Computed values

When SiO2 (P42/mnm) is measured, the optical gap is 8.75 eV (single crystal, 290 K, optical absorption threshold). When alpha-quartz silicon dioxide (P3_221, #154) is calculated with HSE06@PBE, the theoretical direct band gap is 8.093 eV. Experimentally, GaAlO3 (alloy, R-3c) has a band gap of 6.45 eV (film, XPS energy-loss onset). We ran HSE06@PBE on GaAlO3 (R3) and found that its theoretical VBM–CBM gap is 5.7 eV. When Mo2 Nb1 (Fmmm, #69) is calculated with PBE, the average volume per atom is 16 Å³/atom. When hcp nickel (biaxially strained by -0.8% in the (11-20) plane) is calculated with PBEsol, the out-of-plane strain normal to (11-20) is 0.754 %. When B1 Ni6 Si2 (P-62m, #189) (under +0.75% shear between [1-100] and [11-20]) is calculated with PBE, the average nearest-neighbor distance is 2.234 Å, the shortest Ni–neighbor distance in the first coordination shell is 2.071 Å and the distance from Ni to its farthest first-shell neighbor is 2.861 Å. When Al3 As2 Sb1 (C222, #21) is calculated with PET-OMat-S+D3(BJ) (machine-learned potential), the longitudinal acoustic velocity (polycrystalline average) is 5.354 km s⁻¹, the polycrystalline transverse sound velocity is 2.975 km s⁻¹ and the elastic-constant Debye temperature T_D is 338.4 K. We ran SevenNet-l3i5+D3(BJ) (machine-learned potential) on Ge1 Sb4 Se8 Sn1 (P1, #1) and found that its lowest optical phonon frequency at Γ (imaginary shown as negative) is 29.54 1/cm. When Al5 As2 P2 Sb1 (I-4m2, #119) is calculated with LDA, the Hill-averaged shear modulus G_H is 39.96 GPa, the E_Hill is 101.9 GPa, the C11 is 138.4 GPa, the C12 is 32.28 GPa and the C13 is 57.43 GPa. When Bi1 Ge1 Sb1 Te4 (R3m, #160) (-1.5% equibiaxial strain in (0001), other strain components zero) is calculated with rev-vdW-DF2 (remark: doubtful: the gap is so narrow that the bands may be inverted), the conduction-band effective mass is 0.11 m₀. We ran WC on As1 Br1 Ni2 (P-4m2, #115) (uniaxially strained by +2.4% along [100]) and found that its average volume per atom is 18 Å³/atom. When Cu1 In2 Li1 Se4 (I-4, #82) is calculated with PBEsol, the hole conductivity effective mass (directional harmonic mean) is 0.217 m₀. Measurements on BaSe (Fm-3m) at ambient pressure find a band gap of 3.58 eV. We ran GW (G0W0 from LDA) on rock-salt barium selenide (Fm-3m, #225) (at p = 2 GPa) and found that its theoretical VBM–CBM gap is 2.7 eV.